DFT (PBEsol) predicts that HfTiRuNi (P4mm, tetragonal) has a lattice constant a of 3.103 Å, a lattice constant c of 6.149 Å, a density of 10.83 g/cm³ and a mean distance to the nearest neighbour of 2.644 Å.
DFT (PBEsol) predicts that CaMgLa2O5 (Immm) has a hole mass (harmonic mean over directions) of 1.411 m_e.
r2SCAN meta-GGA gives Fe13Ge3 (Pm-3m) (+1.5% biaxial strain in the (001) plane) (remark: doubtful) an energy relative to the unstrained cell of -0.020 meV/atom and a mean in-plane stress, positive in tension of 0.481 GPa.
PBEsol+DMFT predicts that CrRhPtPd (P4mm, tetragonal) (+1.5% (100) biaxial strain) has a largest lasting moment of a d shell in the paramagnet of 1.643 μB, a largest instantaneous moment of a d shell of 2.645 μB and a mass enhancement of the quasiparticles of 2.080.
DFT (PBEsol) gives VZnGa₂ (I4̄m2, tetragonal) (+2.4% [001] uniaxial strain) a volume of 14 Å³/atom.
r2SCAN+D3(BJ) predicts that C₂H₄N₂Se₂ (P2₁/c, monoclinic) (P = 2 GPa) has a volume of 12 Å³/atom.
WC gives BaHfP₂ (R3̄m, rhombohedral) (remark: doubtful: it includes the strain energy of another functional's geometry) a formation energy of -1.2 eV/atom.
LC-ωPBE gives Sn₃PtS₇Te (R3m, rhombohedral) (+2% [0001] uniaxial strain) a calculated smallest direct gap of 5.588 eV.
DFT (PBEsol) gives SrCa₂Ga₄ (Immm, orthorhombic) a density of states within about 0.2 eV of the Fermi level of 0.611 states/eV per atom.
r2SCAN meta-GGA gives PbCd₂ZnSe₄ (Pm, monoclinic) (Pm site ordering, fraction of unlike pairs = 46%) a volume of 29 Å³/atom.
PET-OMat-S (machine-learned potential) predicts that La2Ru2SnSi (P4mm) (remark: without LO-TO splitting) has a highest zone-center phonon frequency of 310 cm-1.
r2SCAN meta-GGA predicts that TiC (P63/mmc) (at 2 GPa) has a volume of 11 Å³/atom. In experiments on TiC (Fm-3m) at ambient pressure, the volume is 10.13 Å³/atom (diffraction).
HSE06 hybrid DFT gives ZnAl2O4 spinel (Fd-3m) (+4.5% shear strain between [001] and [110]) a calculated smallest direct gap of 5.730 eV, a hole mass (harmonic mean over directions) of 0.908 m_e, an energy relative to the unstrained cell of 8.988 meV/atom and a shear stress of 6.768 GPa.
DFT-LDA gives CdAsI (P21/m) (-3% biaxial strain in the (001) plane) a density of states within about 0.2 eV of the Fermi level of 0.158 states/eV per atom, an energy relative to the unstrained cell of 8.449 meV/atom and a mean in-plane stress, positive in tension of -1.516 GPa.
PET-OMat-S (machine-learned potential) gives Cs₂RbVOF₅ (I4mm, tetragonal) a volume of 21 Å³/atom.
N12 gives Sc2InAl2N5 (P-1) a hole mass (harmonic mean over directions) of 0.523 m_e.
HSE12s+SOC gives Ni₅SnP (P4/mmm, tetragonal) a volume of 12 Å³/atom.
MS0 gives Cs₂KRbS₆ (Cm, monoclinic) a volume of 33 Å³/atom.
HSE06 hybrid DFT predicts that KHSe (P2₁/m, monoclinic) (in the RbHSe lattice) has an elastic Debye temperature of 133.1 K.
r2SCAN meta-GGA predicts that YUO₄ (P4/mmm, tetragonal) (+0.8% (001) biaxial strain) has a volume of 13 Å³/atom.
r2SCAN meta-GGA predicts that La₂In₂Ge (Cmcm, orthorhombic) (in the La₂Al₂Ge lattice) has a density of states within about 0.2 eV of the Fermi level of 0.596 states/eV per atom.
RPA@r2SCAN gives Zr₃N (P6₃22, hexagonal) a formation energy of -1.0 eV/atom.
LAK gives sodium bismuth sulfide (Fddd, orthorhombic) a calculated band gap of 1.3 eV. As measured, NaBiS2 (alloy, Fm-3m) has a band gap of 1.4 eV (nanostructure, optical absorption).
PBEsol+D3 predicts that Mg₂CdZnO₄ (Pm, monoclinic) (+1.6% [100] uniaxial strain) has a volume of 13 Å³/atom.
SevenNet-0 (machine-learned potential) predicts that CaMgCu₂Al₂ (P3̄m1, trigonal) has a volume of 19 Å³/atom.
DFT (PBEsol) gives IrNi (I4₁/amd, tetragonal) a volume of 12 Å³/atom.
HSE06 hybrid DFT predicts that BaIn₄As₂ (C2/m, monoclinic) has a density of states within about 0.2 eV of the Fermi level of 0.330 states/eV per atom.
PET-MAD-S 1.6 (machine-learned potential) predicts that In₄BSb₅ (R3̄m, rhombohedral) has a volume of 25 Å³/atom.
r2SCAN meta-GGA predicts that Fe2Pt (P-3m1) has a net magnetic moment of 2.2 μB/atom.
PET-MAD-S 1.6 (machine-learned potential) gives K5Br4I (C2/m) a shear modulus (Hill average) of 8.47 GPa, a Young's modulus (Hill average) of 21.06 GPa, a Poisson's ratio (Hill average) of 0.244, a longitudinal speed of sound in a polycrystal of 2.973 km/s, a transverse speed of sound in a polycrystal of 1.730 km/s and an elastic Debye temperature of 170.4 K.
r2SCAN+rVV10 gives PbGe₂C (P3m1, trigonal) (in the SnGe₂C lattice) a calculated band gap of 0.0 eV.
r2SCAN meta-GGA gives Ni₅In₃ (Cmmm, orthorhombic) a formation energy of -0.1 eV/atom.